Simulation summary

Crystal & Symmetry & System & Method & Result & expt. \\
\hline
KSn2BrF4 & P4/mmm & - & DFT-r2SCAN & calculated minimum direct energy gap 2.67 eV & - \\
Zn2TiO4 & Cc & - & DFT-HSE06 & calculated minimum direct energy gap 3.77 eV & Zn2TiO4 (cubic inverse spinel, Fd-3m): optical gap 3.56 eV (direct Tauc plot, phase assigned within multiphase powder, diffuse reflectance Tauc plot) \\
defect chalcopyrite In$_2$HgTe$_4$ & #82 & - & DFT-HSE06 & calculated minimum direct energy gap 1.30 eV & band gap 0.86 eV (defect chalcopyrite (uncertain), 298 K) \\
ilmenite AgSbO$_3$ & - & - & DFT-HSE06 & calculated minimum direct energy gap 1.98 eV; density ρ 6.59 g/cc; E$_{hull}$ (compound itself excluded from the hull) 13 meV per atom & AgSbO3 (Fd-3m): optical gap 2.3 eV (at room temperature, by spectroscopic ellipsometry, on a polished pressed pellet) \\
Na$_3$AsS$_3$ & #161 & - & DFT-r2SCAN & calculated minimum direct energy gap 2.63 eV & - \\
NaBP$_2$O$_7$ & #39 & - & DFT-HSE06 & calculated minimum direct energy gap 7.68 eV & - \\
CaBaNCl & #11 & no spin & r2SCAN+rVV10 & calculated minimum direct energy gap 1.87 eV & - \\
KGeIO$_6$ & #149 & - & DFT-r2SCAN & calculated minimum direct energy gap 3.58 eV & - \\
BaSbS$_2$F & #7 & - & DFT-HSE06 & calculated minimum direct energy gap 2.27 eV; bandgap calculated with spin–orbit coupling (SOC) 2.20 eV & - \\
AgLiNa$_2$Te$_2$ & #26 & - & DFT-HSE06 & calculated minimum direct energy gap 1.98 eV & - \\
GeSO$_4$ & #62 & - & DFT-HSE06 & calculated minimum direct energy gap 5.72 eV; density ρ 2.74 g/cc & - \\
Sn$_2$ZnBeAs$_4$ & #82 & - & DFT-HSE06 & calculated minimum direct energy gap 1.15 eV & - \\
Fr2YAcS4 & P-3m1 & - & DFT-HSE06 & calculated minimum direct energy gap 3.58 eV & - \\
Mg2AsI & P3m1 & - & DFT-HSE06 & calculated minimum direct energy gap 2.47 eV & - \\
SnSrS$_2$ & #6 & - & DFT-HSE06 & calculated minimum direct energy gap 0.40 eV & - \\
Mg$_2$Ba$_2$SeS$_3$ & #12 & - & r2SCAN+rVV10 & calculated minimum direct energy gap 2.62 eV & - \\